Computed values

crystal & space group & system & observed & functional & remark & calculated band gap [eV] \\
\hline
MgZnO2 & R3m & (11-20) surface, 6.5 Å film & MgZnO2 (alloy, P63mc): band gap = 4.5 eV (film) & HSE06 & - & 3.67 \\
ordered CuIn$_{0.5}$Al$_{0.5}$O$_{2}$ & C2/m, No. 12 & (010) face, slab thickness = 7.6 Å & - & PBEsol & - & 0.29 \\
Fe$_{2}$CoO$_{3}$ & I4/mmm, No. 139 & (001) face, slab thickness = 6.3 Å & - & PBE & - & 0.00 \\
rhombohedral lithium metaniobate & R3c, No. 161 & (11$\bar{2}$0) face, slab thickness = 10.4 Å & bulk LiNbO3 (R3c): optical gap = 3.85 eV (single crystal, congruent composition, absorption edge at 322 nm) & LDA & - & 3.09 \\
SbGaSe$_{2}$Te & C2/m, No. 12 & ultrathin sheet, 1 layer thick & - & LDA & - & 0.00 \\
rutile tin(IV) oxide & P4$_{2}$/mnm, No. 136 & (001) face, slab thickness = 6.5 Å & bulk SnO2 (rutile, P42/mnm): band gap = 3.7 eV & HSEsol & - & 2.22 \\
Ni$_{2}$InSb & Pmn2$_{1}$, No. 31 & (100) face, slab thickness = 3.8 Å & - & PBE & - & 0.00 \\
ZrSnS$_{4}$ & P2/m, No. 10 & ultrathin sheet, 2L & - & LDA & doubtful: the gap is so narrow that the bands may be crossed or inverted & 0.11 \\